Computed values

- AlCoP₂S₆, two-dimensional (2D) nanosheet: GGA-PBEsol conduction band minimum below the vacuum level 3.85 eV
- VS₂ (vanadium(IV) sulfide), two-dimensional (2D) nanosheet: GGA-PBE lowest zone-centre optic mode frequency (negative when imaginary) 198.5 cm^-1
- MnFeNi6 in P4/mmm, +1.5% biaxial strain in the (100) plane, other dimensions held: GGA-PBE electronic DOS in a window of about ±0.2 eV centered on the Fermi energy 0.707 states/eV per atom, spin polarization near the Fermi level -44.47 %, largest local spin magnetic moment μ_spin 3.357 Bohr magnetons, strain-induced change in total energy 5.512 meV atom⁻¹
- TaWO5 in Amm2: CHGNet 0.3.0 (machine-learned potential) volume 14.2 Å³/atom
- Al₄PAs₃ in Pmm2: MACE-MPA-0+D3(BJ) (machine-learned potential) (remark: without LO-TO splitting) highest phonon wavenumber at q = 0 (without LO–TO splitting) 404 cm^-1
- Ti in P6/mmm: GFN1-xTB (tight binding) polycrystalline shear modulus in the Voigt-Reuss-Hill approximation 41.65 GPa, VRH-averaged elastic modulus E 114.0 GPa, elastic stiffness c11 239.4 GPa, elastic stiffness c12 132.6 GPa, elastic stiffness c13 80.05 GPa, elastic stiffness c33 244.4 GPa; vs experimental value: shear modulus 60 GPa (polycrystal, resonant ultrasound), Young's modulus 152 GPa (polycrystal, resonant ultrasound), C11 178.9 GPa (300 K, measured polycrystal stiffness), C12 90.2 GPa (300 K, measured polycrystal stiffness), C13 60.8 GPa (300 K, measured polycrystal stiffness), C33 228.4 GPa (300 K, measured polycrystal stiffness)
- platinum palladium telluride (PtPdTe₄) in P2₁/c, +2.4% [001] uniaxial strain: HSE computed bandgap energy 0.00 eV
- lead mercury sulfide (PbHgS₂) in R3̄m: DFT-LDA (remark: without LO-TO splitting) highest phonon wavenumber at q = 0 (without LO–TO splitting) 251 cm^-1